{"compound": "tetragonal Li3Pt2Sb2 (lithium platinum antimonide)", "space_group": "P-4m2", "method": "r²SCAN", "computed band gap [eV]": 0.00}
{"compound": "PbBrCl3", "space_group": "C2/m", "method": "DD-RSH-CAM with spin-orbit coupling", "computed band gap [eV]": 4.08}
{"compound": "Cs2CdTe2", "space_group": "Ibam", "method": "HSE06", "computed band gap [eV]": 2.84}
{"compound": "cubic CrSBr", "space_group": "F-43m", "experimental value": "CrSBr (Pmmn): optical gap = 1.34 eV (295 K, exciton resonance from polarised reflectance)", "method": "HSE06", "computed band gap [eV]": 2.31}
{"compound": "CaTa2O6", "space_group": "P-3", "experimental value": "CaTa2O6 (phase not stated): band gap = 4.0 eV", "method": "DD-r2SCANH with spin-orbit coupling", "computed band gap [eV]": 7.01}
{"compound": "monoclinic NaBeF3 (sodium beryllium fluoride)", "space_group": "C2/c", "method": "HSE06", "computed band gap [eV]": 9.63}
{"compound": "hexagonal CaZn5 intermetallic", "space_group": "P6/mmm", "method": "r²SCAN", "computed band gap [eV]": 0.00}
{"compound": "Sr7ClF13", "space_group": "P3", "method": "HSE06", "computed band gap [eV]": 7.75}
{"compound": "rhombohedral KNaTl2Cl6 (potassium sodium thallium chloride)", "space_group": "R3", "method": "DD-RSH-CAM with spin-orbit coupling", "computed band gap [eV]": 4.29}
{"compound": "cubic ThO2 (thorium oxide)", "space_group": "Fm-3m", "experimental value": "band gap = 6.0 eV (fluorite)", "method": "HSE06", "computed band gap [eV]": 6.12}
{"compound": "tetragonal KLiO (potassium lithium oxide)", "space_group": "P4/nmm", "method": "HSE06", "computed band gap [eV]": 5.04}
{"compound": "Mg5InSi", "space_group": "P4/mmm", "method": "r²SCAN", "computed band gap [eV]": 0.00}